| Formula | Space group | System | observed | Theory | Result |
|---|---|---|---|---|---|
| Al2Sb | #139 | no spin | - | r2SCAN | cell volume per atom 23.0 Å³/atom |
| Mn3Co2Al3 | #123 | - | - | r2SCAN | formation energy from the elements -0.34 eV atom⁻¹ |
| Zn3TeO6 (zinc orthotellurate) | #5 | - | Zn3TeO6 (C2/c): volume 11.32 Å³/atom (293 K, diffraction) | r2SCAN | cell volume per atom 11.5 Å³/atom |
| RuIrTeO6 | P42nm | - | - | r2SCAN+rVV10 | net magnetic moment μ 0.00 μB/atom |